WSSe (P-3m1), 2D sheet, 2L
functional: PBE
IP: 5.45 eV

Si2Ge4As3P3, 2D sheet
functional: PBE
remark: doubtful
IP: 5.35 eV

CdCl2 (cadmium chloride) (R-3m), 2D sheet, 1 layer thick
functional: HSE06@PBE
IP: 8.96 eV

GaSb (gallium antimonide), (110) slab, thickness t ≈ 9 Å
functional: r2SCAN
IP: 4.62 eV

PbSe (lead selenide), 2D sheet
functional: r2SCAN
IP: 4.68 eV

RbLiF2 (C2/c), (001) surface, 7.7 Å film
functional: HSE06@PBE
IP: 7.83 eV

gamma-aluminum hydride(010) slab, film thickness 3.7 Å
functional: revPBE+D3(BJ)
IP: 5.86 eV

beta-H2NiO2, 2D sheet, 3L
functional: r2SCAN
IP: 2.81 eV

wurtzite InAs (P63mc), (10-10) surface, 7.5 Å film
functional: PBEsol
IP: 4.93 eV
observed: InAs (F-43m): ionisation energy = 5.3 eV (photoemission threshold)

LaYO3 (lanthanum yttrium oxide) (P3m1), (11-20) surface plane, film thickness 3.8 Å
functional: PBE
IP: 4.45 eV

Hg2SSe (P3m1), (11-20) surface, 6.4 Å film
functional: r2SCAN
IP: 5.85 eV

SrGaSiH (P3m1), (11-20) surface, 4.2 Å film
functional: HSE06@PBE
IP: 4.06 eV

w-boron nitride(10-10) slab (P6_3mc), film thickness 6.6 Å
functional: WC
IP: 5.76 eV

α-germanium selenide (Pnma), 2D sheet, 3L
functional: r2SCAN+rVV10
IP: 4.70 eV
observed: GeSe (orthorhombic layered, Pnma): ionisation energy = 5.48 eV (XPS)

Ga2InAs3(010) slab (Imm2), film thickness 6.2 Å
functional: r2SCAN
IP: 5.24 eV

Al3GaN4(100) slab (Pmn2_1), film thickness 4.7 Å
functional: PBE0@PBE
IP: 6.69 eV

Al2PAs(11-20) slab (P3m1), film thickness 5.9 Å
functional: HSE06
IP: 6.03 eV

Ge2SSe (Pmc2_1), 2D sheet, 4L
functional: HSE06@PBE
remark: doubtful
IP: 4.90 eV
observed: Ge2SSe (alloy, Pnma): ionisation energy = 5.6 eV (XPS)

AlGa2PAs2(100) slab (I-4m2), film thickness 5.9 Å
functional: HSE06@PBE
IP: 5.61 eV

CdMgSSe(11-20) slab (R3m), film thickness 8.3 Å
functional: PBEsol
IP: 6.17 eV

PbSnO2 (P4/nmm), 2D sheet, 1 layer thick
functional: rev-vdW-DF2
remark: doubtful
IP: 4.52 eV

Mo2SSe3 (C2/m), 2D sheet, 1 layer thick
functional: r2SCAN+rVV10
remark: doubtful
IP: 5.82 eV

ZrTiO4 (zirconium titanate) (Pmn2_1), (100) surface plane, film thickness 7.9 Å
functional: PBEsol
IP: 7.37 eV

InAl5P6(010) slab (Cm), film thickness 11.7 Å
functional: PBE
IP: 5.66 eV

zinc-blende GaP (F-43m), (110) surface, 3.8 Å film
functional: PBE+D3(BJ)
IP: 5.58 eV
observed: ionisation energy = 6.01 eV ((110) face)

ZnMgO2(100) slab (Pmn2_1), film thickness 9.9 Å
functional: PBE
IP: 5.75 eV

ZrHf2S4Se2 (C2/m), 2D sheet, 1 layer thick
functional: PBE+D3(BJ)
IP: 5.93 eV

SnSiO4(100) slab (P-42_1m), film thickness 8.9 Å
functional: r2SCAN+rVV10
IP: 7.81 eV

α-Ga2O3 (R-3c), (0001) surface, 4.5 Å film
functional: PBE+D3
IP: 6.25 eV

GeSi2N4 (P21/m), (010) surface, 4.5 Å film
functional: PBE
IP: 5.94 eV

CdMgO2 (R-3m), (10-10) surface, 5.4 Å film
functional: HSE03
IP: 4.63 eV

Na2HF(110) slab (P4/mmm), film thickness 4.7 Å
functional: PBEsol+D3(BJ)
IP: 4.61 eV